Calculated properties

LDA run on monoclinic Ga2S3 (space group Cc), +1.12% shear strain between [001] and [010] finished: electron effective mass = 0.25 m_e
PBEsol run on Sc2IrCrO8 (space group Cmmm) finished: formation energy = -2.18 eV/atom
HSE06 run on NbWRu2Ni2 (space group Imm2, #44) finished: density of states within about 0.2 eV of the Fermi level = 0.769 states/eV per atom
r2SCAN run on Ca4Ni4Al (space group C2/m, #12) finished: volume = 20.4 Å³/atom
HSE06 run on HgInPTe (space group R3m, #160) (remark: doubtful: it includes the strain energy of another functional's geometry) finished: formation energy = -0.24 eV/atom
PBEsol run on Ni2Ge (space group P-62m), +1% biaxial strain in the (0001) plane finished: volume = 11.6 Å³/atom
DSH run on ordered Sc0.625Ga0.375N (space group C222, #21) finished: calculated smallest direct gap = 2.390 eV
r2SCAN run on MoSi3C4 (space group Fmm2, #42), Amm2 ordered phase finished: volume = 11.2 Å³/atom
PBEsol run on Ba5SnS6 (space group C2/m, #12), under biaxial strain of +3% in the (100) plane, other dimensions fixed finished: mean in-plane stress, positive in tension = 2.865 GPa
r2SCAN run on Li2ZnSi (space group F-43m) finished: formation energy = -0.31 eV/atom
LDA run on SiSSe (space group Pmm2, #25) finished: volume = 21.6 Å³/atom
EAM (force field) run on Pd2Cu2Ag3 (space group Cm), +1% biaxial strain in the (010) plane finished: energy relative to the unstrained cell = 0.744 meV/atom, mean in-plane stress, positive in tension = 0.753 GPa
r2SCAN run on PdZnO2 (space group R-3m, #166) finished: calculated band gap = 0.00 eV
HSE03 run on Sr2CuMnO3Se (space group P4/nmm, #129) finished: magnetic moment = 0.51 μB/atom
HSE06 run on Ag2ZnSi2 (space group C2/m, #12) finished: formation energy = 0.30 eV/atom
HSE06 run on half-Heusler TiPtGe (space group F-43m), +2.4% biaxial strain in the (110) plane (remark: doubtful) finished: electron effective mass = 2.12 m_e
PBEsol run on NdGeSi (space group Cmcm, #63) finished: calculated band gap = 0.00 eV
BEEF-vdW run on Nb3Au (space group Pm-3n, #223) finished: density of states within about 0.2 eV of the Fermi level = 1.515 states/eV per atom
HSE06 run on ScInPbCl6 (space group P312, #149) finished: calculated smallest direct gap = 4.417 eV
HSE06 run on Ba3PtPd8 (space group R-3m, #166) finished: density of states within about 0.4 eV of the Fermi level = 0.482 states/eV per atom
optB88-vdW run on Be3N2 (space group P63/mmc, #194), (0001) plane strained biaxially by +3% finished: volume = 7.2 Å³/atom [measured: unstrained Be3N2 (Ia-3): volume = 6.75 Å³/atom (diffraction)]
SevenNet-l3i5 (machine-learned potential) run on WCr3P6Sb2 (space group Cm, #8) finished: formation energy = -0.19 eV/atom
PBEsol+D3(BJ) run on HgBi2O4 (space group C2/m) (remark: doubtful: it includes the strain energy of another functional's geometry) finished: formation energy = -0.96 eV/atom
MACE-MPA-0 (machine-learned potential) run on NiAg (space group Pmma, #51) finished: volume = 14.5 Å³/atom